Calculated properties

orthorhombic TiC (space group Cmmm, #65)
functional: DFT (r2SCAN)
mean atomic volume: 10.6 A^3/atom
measured: TiC (Fm-3m): volume 10.13 Å³/atom (diffraction)

trigonal GaCrCu2O4 (space group P-3m1, #164), FM configuration
functional: DFT-LDA
mean atomic volume: 10.5 A^3/atom

tetragonal Sn2InZn2 (space group I4/mmm, #139)
functional: HSEsol+SOC
electronic density of states near the Fermi level (within about 0.2 eV): 0.331 states/eV per atom

tetragonal FeAl5V2 (space group P-4m2, #115)
functional: DFT (PBEsol)
remark: not the ground state
ρ_calc: 4.372 g/cm^3
average nearest-neighbor distance: 2.608 Å
lattice constant a: 3.686 Å
lattice parameter c: 8.182 Å
d_avg (Al site to first-shell neighbours): 2.764 Å